Calculated properties

Al₃As₂GaP₂ in R3m, No. 160 by GFN1-xTB (tight binding) => volume per atom 21.8 A^3/atom
Ge₂HfSi₂Ti in F222, No. 22 by PET-OMat-S (machine-learned potential) => formation energy -0.43 eV per atom
As₆Ga₅In in P3m1, No. 156, Zn substitutional on Ga (Zn_{Ga}) (site 2 of 5), 1 of 20 replaced by r2SCAN meta-GGA => computed width of the largest electronic gap close to EF 0.571 eV, computed E_LUMO − E_HOMO 0.000 eV
WS2 in P63/mmc, sheet, 1 layer by DFT-LDA => computed VBM–CBM gap 1.99 eV [experiment: WS2 (P63/mmc): optical gap = 2.1 eV (monolayer)]
CoFeNi, film, in (100) orientation,, ~12 Å slab cut parallel to the {0001} planes of the hexagonal parent structure by DFT-LDA => mean density of states in a window of roughly ±0.2 eV centred on EF 1.508 states/eV per atom, spin polarization ratio near the Fermi energy 3.91 %, largest single-site spin moment (m_max) 1.691 Bohr magnetons
Hg2SSe in P3m1, Bi substituting for S (site 1 of 2), 1 in 8 by r2SCAN+rVV10 (remark: doubtful: it includes the strain energy of another functional's geometry) => substitution energy E_sub 1.80 eV
monoclinic zirconium(IV) oxide, (001) surface, 10.4 Å thick layer by GGA-PBE (remark: doubtful: it includes the strain energy of another functional's geometry) => specific surface energy 1.20 J/m² [experiment: ZrO2 (monoclinic, P21/c): mean surface energy = 2.9 J/m² (surface enthalpy, hydrated surface, averaged over facets, calorimetry on nanoparticles)]
C₆Si₅Sn in P31m, No. 157, Fe substitutional on Si (Fe_{Si}) (site 2 of 2), 1 of 15 replaced by GGA-PBE (remark: doubtful: the moment doesn't fit the electron count, so bands are partly filled on this k-mesh) => total spin magnetic moment of the cell 2.221 Bohr magnetons, largest single-site spin moment (m_max) 1.930 Bohr magnetons
Al₄OsRu in C2/m, No. 12, (100) surface, 8.4 Å thick layer by HSE06 hybrid DFT (remark: doubtful: the k-mesh, or the interpolation on it, may be too coarse) => WF 3.03 eV
LaY₂ in P-6m2, No. 187, Ca substitutional on Y (Ca_{Y}) (next to 12 Y), 25% Ca-doped by PBE+SOC => mean density of states in a window of roughly ±0.4 eV centred on EF 1.679 states/eV per atom
Ruddlesden-Popper Ba2SnO4 in I4/mmm, (001) surface, 19.8 Å film by DFT-LDA => specific surface energy 0.63 J/m²
FeCoB in Ima2, C substituting for B, 25% C by WC => mean density of states in a window of roughly ±0.4 eV centred on EF 0.862 states/eV per atom, spin polarization ratio near the Fermi energy -32.56 %, total spin magnetic moment of the cell 11.01 Bohr magnetons, largest single-site spin moment (m_max) 1.868 Bohr magnetons
fluorite-type cobalt disilicide in Fm-3m, No. 225, (111) surface, 6.2 Å thick layer by DFT-LDA (remark: doubtful: it includes the strain energy of another functional's geometry) => specific surface energy 1.71 J/m²
SiO2 in I41/amd, B substituting for Si, 1 in 10 by PBE+D3 => total spin magnetic moment of the cell 0.990 Bohr magnetons, largest single-site spin moment (m_max) 0.226 Bohr magnetons
FeSi-type RuSi in P213 by PBE0 => computed width of the largest electronic gap close to EF 1.613 eV, computed E_LUMO − E_HOMO 1.613 eV [experiment: band gap = 0.31 eV (activated resistivity)]
GeSc₂Te₄ in I-4m2, No. 119, (100) surface, 8.9 Å thick layer by GGA-PBE => average distance from each atom to its closest neighbor 2.812 angstrom, vertical distance between the film's topmost and bottommost nuclei 6.942 angstrom, minimum distance between any two atoms 2.713 angstrom